DFT results

YCrS3 (space group Pnma)
functional: r2SCAN
heat of formation: -1.71 eV per atom

cubic V3Mn3C (space group Fd-3m), double counting: fixed, bands: r2scan, kelvin: 600
functional: r²SCAN+DMFT at 600 K with a fixed double counting, paramagnetic
DMFT bandgap Eg in the PM phase: 0.0 eV
effective mass enhancement from dynamical mean-field theory: 1.38
DMFT Sommerfeld coefficient Cel/T per formula unit: 36.7 mJ/(mol K²)
maximum persistent local magnetic moment along one axis in the paramagnetic state (DMFT): 0.45 μB
maximum DMFT instantaneous local moment √⟨m_z²⟩: 2.00 μB

2H-WS2 (space group P63/mmc)
functional: r²SCAN+rVV10
atomic volume: 18.1 Å³/atom
experimental value: volume = 17.68 Å³/atom (diffraction)

monoclinic NbWS5 (space group Pm)
functional: PET-MAD, harmonic, on a structure that the potential relaxed and DFT didn't
lowest Γ-point optical phonon frequency from a machine-learned potential (negative if imaginary): 8 cm⁻¹
ML-potential frequency of the top Gamma-point phonon excluding the LO shift: 555 cm⁻¹
lowest vibrational wavenumber among modes that double the unit cell (machine-learned force field, negative when imaginary): 5 cm⁻¹
most negative phonon frequency (MLIP, 0 if no imaginary modes): 0 cm⁻¹
MLIP maximum phonon frequency: 555 cm⁻¹
average phonon frequency from a machine-learning interatomic potential: 256 cm⁻¹

monoclinic HgTeS3 (space group P21)
functional: HSE06
calculated bandgap energy: 2.36 eV

orthorhombic NaTiHg (space group Pmm2)
functional: r2SCAN
heat of formation: -0.13 eV per atom

monoclinic ZrV2H (space group C2)
functional: r2SCAN
elastic shear modulus: 36 GPa
Young's modulus: 99 GPa

tetragonal Mn2CoGe (space group I-4m2)
functional: r2SCAN
density: 8.05 g/cm3
signed distance to the hull of all other phases (positive above): 80 meV/atom
cohesive energy: 3.91 eV per atom
density of states at the Fermi level: 0.24 per eV per atom

tetragonal Mn3AgAsTe2 (space group P4/nmm)
functional: HSE06
calculated bandgap energy: 1.45 eV

orthorhombic Ti4Cr2Sn2Ge3 (space group Ibam)
functional: r2SCAN
bulk modulus K: 109 GPa

hexagonal Laves phase TaFe2, (10-10) face
functional: r2SCAN
surface formation energy: 2.91 J m⁻²

triclinic Zn3B4Sb5 (space group P1)
functional: the learned potential PET-MAD, at its own relaxed structure and not DFT's
volume after relaxation with a machine learning potential: 19.54 Å³/atom
MLFF-predicted E_form after MLFF relaxation: 0.039 eV per atom
energy relative to competing phases from a machine-learning potential at its own optimized geometries: 102 meV/atom

orthorhombic BaY3InSi2 (space group Pmc21)
functional: r2SCAN
heat of formation: -0.71 eV per atom

hexagonal Pt9Si (space group P-62m)
functional: r2SCAN
calculated bandgap energy: 0.00 eV

tetragonal CsInO2 (space group I-42d)
functional: r2SCAN
bulk modulus K: 49 GPa

monoclinic Ni2InAlO5 (space group C2)
functional: r²SCAN+U
density: 5.99 g/cm3
signed distance to the hull of all other phases (positive above): 45 meV/atom